Formula, Space group, measured, Functional, ΔEf [eV/atom]
Al3B6KO18Sr4, R-3, -, DFT (r2SCAN), -2.92
Co15CuS32ThZn7, R3m, -, DFT (r2SCAN), -0.69
CsSc8Te10, P-3, -, DFT (r2SCAN), -1.42
Al3N6Pm8, P-3m1, -, DFT (r2SCAN), -1.29
GaSnY2, P2_1/m, -, DFT (PBEsol), -0.79
trisilicon tetranitride, C2/m, "Si3N4 (P63): formation enthalpy = -828 kJ/mol (powder, 298.15 K, fluorine combustion calorimetry)", DFT (PBEsol), -1.13
Au3MgNiPt5, C2/m, -, DFT (r2SCAN), -0.22
La2PbBi, I41/amd, -, r2SCAN+rVV10, -1.04